First-principles data

| Compound | Symmetry | Case | Functional | Average volume per atom [Å³/atom] | expt. |
|---|---|---|---|---|---|
| Ta2Zr3Al | R32 | - | PET-OMat-S (machine-learned potential) | 20.2 | - |
| tetragonal HfZrPbBaO6 | P4mm, no. 99 | under 5 GPa | r2SCAN+rVV10 | 14.0 | - |
| wurtzite CdTe | P63mc | at 0.5 GPa | WC | 34.1 | CdTe (F-43m) at ambient pressure: volume = 34.01 Å³/atom (diffraction) |
| monoclinic GeSi2N4 | Pm, no. 6 | +1.5% [100] uniaxial strain | GFN1-xTB (tight binding) | 11.9 | - |
| tetragonal Cu2Co | I4/mmm, no. 139 | +2% biaxial strain parallel to (110) | MACE-MPA-0 (machine-learned potential) | 11.7 | - |
| Zn2SSe | R3m | - | LDA | 20.2 | - |
| hexagonal W3Nb2C2N3 | P-6m2, no. 187 | -1% biaxial strain parallel to (0001) | GGA-PBE | 10.6 | - |
| L12 PtFe3 | Pm-3m | - | LAK | 13.8 | volume = 14.49 Å³/atom (diffraction) |
| trigonal Ti2ZrPb3S9 | P-3m1, no. 164 | - | MACE-MPA-0 (machine-learned potential) | 23.5 | - |
| KScTi2O6 | Amm2 | at 10 GPa | r²SCAN | 11.1 | - |
| tetragonal Hg4CdSe5 | I-4m2, no. 119 | - | Stillinger-Weber (force field) | 28.1 | - |
| rhombohedral Ru4GeSi3 | R3, no. 146 | - | GGA-PBEsol | 13.2 | - |